{"compound": "tetragonal ordered Mg₀.₂Cd₀.₄Zn₀.₄Se", "space_group": "I4̄m2", "method": "optB88-vdW", "remark": "doubtful: it includes the strain energy of another functional's geometry", "E_form [eV per atom]": -0.78}
{"compound": "rhombohedral ordered AlP₀.₄As₀.₄Sb₀.₂", "space_group": "R3m", "system": "at 3 GPa", "method": "DFT (r2SCAN)", "ΔV/V_0 [%]": -3.630}
{"compound": "HfZrAsP", "space_group": "P63mc", "method": "hybrid DFT (HSE06)", "remark": "doubtful: it includes the strain energy of another functional's geometry", "E_form [eV per atom]": -1.44}
{"compound": "tetragonal Ti₂Au₂NiCuZn₂", "space_group": "P4̄m2", "method": "DFT (r2SCAN)", "atomic volume [Å^3/atom]": 14.5}
{"compound": "tetragonal ordered Mg₁.₅Cd₁.₅Pt₂Au", "space_group": "I4/mmm", "method": "PET-OMat-S (machine-learned potential)", "G_VRH [GPa]": 39.39, "Young's modulus (Voigt–Reuss–Hill average) [GPa]": 105.9, "maximum zone-centre vibrational frequency of the computational cell [cm⁻¹]": 252.0, "energy relative to the composition-weighted average of Mg₃Pt₂Au and Cd₃Pt₂Au in their P4/mmm forms [meV/atom]": -6.196, "Poisson's ratio from the Hill-averaged bulk and shear moduli": 0.344, "longitudinal sound speed in the polycrystalline material [km/s]": 3.631}
{"compound": "cubic TiAl₃", "system": "+0.5% axial strain in the [110] direction", "method": "hybrid DFT (HSE06)", "calculated bandgap [eV]": 0.00, "observed": "unstrained TiAl3 (phase not stated): band gap 0 eV (metallic, no gap)"}
{"compound": "tetragonal CaMgZn", "space_group": "I4mm", "system": "in the unit cell of CaMgCu", "method": "DFT (PBEsol)", "calculated bandgap [eV]": 0.00}
{"compound": "orthorhombic Na₂HgBr₄", "space_group": "Cmmm", "method": "SCAN", "atomic volume [Å^3/atom]": 29.0}
{"compound": "tetragonal BaMnAs", "space_group": "P4/nmm", "system": "in the unit cell of BaMnP", "method": "HSEsol", "calculated bandgap [eV]": 0.00}
{"compound": "roquesite (CuInS₂)", "system": "(001) in-plane biaxial strain of +3%", "method": "HSEsol", "calculated E_g^dir [eV]": 0.986, "observed": "unstrained CuInS2 (I-42d): band gap 1.53 eV (bulk)"}
{"compound": "InS", "space_group": "Pnnm", "system": "-1% biaxial strain in the (100) plane", "method": "RS-DDH", "calculated E_g^dir [eV]": 2.583, "observed": "unstrained InS (orthorhombic, Pnnm): smallest direct gap 2.58 eV (single crystal, 10 K, optical absorption)"}
{"compound": "trigonal Ce₂O₂Te", "space_group": "P3̄m1", "method": "LDA+U", "largest local spin magnetic moment μ_spin [μ_B]": 0.905}